Simulation summary

CaHgGeSb₂ [P-6m2, No. 187], Sc substitutional on Ca (Sc(Ca)), dopant: Sc, 25%
functional: r2SCAN meta-GGA
lattice parameter a: 4.327 Å
c lattice constant: 18.81 Å
mean dopant-site bond length (CN = 12): 3.536 Å
ΔV_atom/V_atom: -0.811 %

AlSb [I-4m2], neutral Sb-on-Al antisite, under +1.6% of biaxial strain in the (001) plane, 54-atom cell
functional: DFT (PBEsol)
average outward movement of the atoms coordinating the defect site: 0.244 Å
maximum host-atom displacement: 0.244 Å

FeB₂ [Pnma, No. 62]
functional: HSE06 hybrid DFT
calculated lowest direct band-gap energy E_dir: 1.415 eV

ordered Ba₀.₅Sr₀.₅Hf₀.₅Ti₀.₅O₃ [F-43m, No. 216], neutral missing Ba atom (v(Ba)), vs. pure elements, 40 atoms/cell
functional: DFT (PBE)
formation energy E_f: 8.14 eV

SbNbS₄ [P2/m, No. 10]
functional: PBE+D3(BJ)
lowest optical phonon frequency at Γ (imaginary shown as negative): -25.19 cm⁻¹

W₂MoSi₆ [C222, No. 21]
functional: DFT (PBEsol)
lattice parameter a: 4.579 Å
lattice parameter b: 7.941 Å
c lattice constant: 6.597 Å

zincblende SiC, Ge substitutional on Si (Ge(Si)), on 1 of 16 sublattice sites
functional: MS2
remark: doubtful: it includes the strain energy of another functional's geometry
energy of substitution: 1.24 eV

ordered Mg₀.₅Zn₀.₅O [P-6m2, No. 187]
functional: HSE06@PBE
calculated lowest direct band-gap energy E_dir: 3.685 eV
lab value: Mg0.5Zn0.5O (alloy, P63mc): band gap = 4.5 eV (film)

Mo₃InSe₃ [P6₃/m, No. 176], Ga substitutional on In (Ga(In)), on 1 of 4 sublattice sites
functional: DFT-LDA
lattice parameter a: 8.524 Å
c lattice constant: 4.454 Å
mean dopant-site bond length (CN = 12): 3.300 Å
ΔV_atom/V_atom: -1.722 %

ZrTiN2 [P4/mmm], (110) surface, 8.9 Å film
functional: r2SCAN meta-GGA
DOS within ~0.2 eV of E_F: 0.425 states/eV per atom

PdAu [P4/nmm, No. 129], (100) slab, film thickness 8.6 Å
functional: DFT (PBE)
E_vac − E_F: 4.99 eV

Ru₃Al [Immm, No. 71], (010) slab, film thickness 8.6 Å
functional: SevenNet-l3i5 (machine-learned potential)
surface energy: 2.39 J/m2

NbP [I4₁md, No. 109]
functional: PET-MAD-S 1.6 (machine-learned potential)
modulus of rigidity (Hill average): 98.55 GPa
Hill-averaged Young's modulus: 247.5 GPa
elastic tensor component C11: 292.1 GPa
elastic tensor component C12: 124.1 GPa
elastic tensor component C13: 113.9 GPa
elastic tensor component C33: 240.5 GPa
lab value: C11 = 350 GPa (tetragonal non-centrosymmetric, single crystal, 77 K, ultrasound pulse-echo), C33 = 280 GPa (tetragonal, 1.8 K, ultrasound pulse-echo with density)

PdTa₂S₂Se₄ [C2/m, No. 12], 2D sheet, 1 ML
functional: PBE+D3(BJ)
DOS within ~0.2 eV of E_F: 0.163 states/eV per atom

NaCu₇O₄ [C2/m, No. 12], neutral missing O atom (v(O)) (4-fold site), 24-atom supercell
functional: r2SCAN meta-GGA
calculated widest band gap in the vicinity of the Fermi level: 1.165 eV
calculated occupied-unoccupied gap: 1.165 eV

ordered Si₀.₅Sn₀.₅ [R3m, No. 160], Ga substitutional on Si (Ga(Si)) (next to 3 Si and 1 Sn), dopant: Ga, 25%
functional: TPSS
DOS within ~0.4 eV of E_F: 0.241 states/eV per atom

CoIr₂ [P-3m1, No. 164], (0001) slab, film thickness 12.7 Å
functional: PW91
DOS within ~0.2 eV of E_F: 1.298 states/eV per atom
spin polarization P close to the Fermi level: -14.84 %
largest local spin magnetic moment μ_spin: 1.619 Bohr magnetons

Ti₂GaSeS₂ [C2, No. 5], (100) slab, film thickness 7.1 Å
functional: DFT (PBEsol)
average nearest-neighbor distance ⟨d_NN⟩: 2.416 Å
film thickness (nucleus to nucleus): 6.187 Å
separation of the closest pair of atoms: 2.289 Å

Sn₃PbSe₄ [Pm-3m, No. 221]
functional: SCAN
remark: doubtful: it includes the strain energy of another functional's geometry
formation energy referenced to the Fm-3m phases of PbSe and SnSe: 4.754 meV/atom

SiGe2N4 [P21/m], (010) surface, 4.5 Å film
functional: DFT (PBEsol)
calculated lowest direct band-gap energy E_dir: 0.569 eV

SnPtSe₃S, 2D sheet
functional: DFT (PBEsol)
E_form: -0.39 eV/atom

HfSiO₄ [F-43m, No. 216], B substitutional on Si (B(Si)), on 1 of 4 sublattice sites
functional: TPSS
calculated widest band gap in the vicinity of the Fermi level: 4.776 eV
calculated occupied-unoccupied gap: 0.000 eV
lab value: undoped HfSiO4 (amorphous): band gap = 6.0 eV

AgGaSbCl [R3m, No. 160], (11-20) slab, film thickness 6.5 Å
functional: DFT-LDA
electron affinity (EA): 4.48 eV

HfTa2Nb3N6 [Cm]
functional: r2SCAN meta-GGA
remark: doubtful: it includes the strain energy of another functional's geometry
E_form: -1.25 eV/atom

ordered Hf₀.₅Zr₀.₅O₂ [Pc, No. 7], (010) slab, film thickness 5.0 Å
functional: PBE+rVV10L
remark: doubtful: it includes the strain energy of another functional's geometry
surface energy: 1.81 J/m2

WS₂ [P6₃/mmc, No. 194], 2D sheet, 1 ML
functional: PBE+D3(BJ)
ionization energy: 5.69 eV
lab value: WS2 (R3m): ionisation energy = 5.74 eV (film, 1 layer)

Sb₂STe₂, neutral missing S atom (v(S)) in a sheet, 35-atom supercell
functional: DFT (PBEsol)
remark: doubtful
ionization energy: 5.01 eV

Pb₃CdSe₂Te₂ [R-3m, No. 166], neutral Te-on-Se antisite defect (Te(Se)), vs. pure elements, 32 atoms/cell
functional: DFT-LDA
formation energy E_f: 0.39 eV

CoNi₂Al₃ [P-3m1, No. 164], (10-10) slab, film thickness 7.0 Å
functional: DFT (PBEsol)
E_vac − E_F: 4.49 eV

Hf₂Pd, (100)-cut slab, t ≈ 8 Å, outermost Pd atoms replaced with Hg
functional: DFT (PBEsol)
average nearest-neighbor distance ⟨d_NN⟩: 2.841 Å
out-of-plane distance between the outermost atoms: 6.770 Å
nearest-neighbor distance between a substituted site and the rest of the film: 2.985 Å

Ga4P3N [Amm2]
functional: DFT (PBEsol)
calculated occupied-unoccupied gap: 0.000 eV

CuAu-type NaBi
functional: r²SCAN+rVV10
DOS within ~0.2 eV of E_F: 0.366 states/eV per atom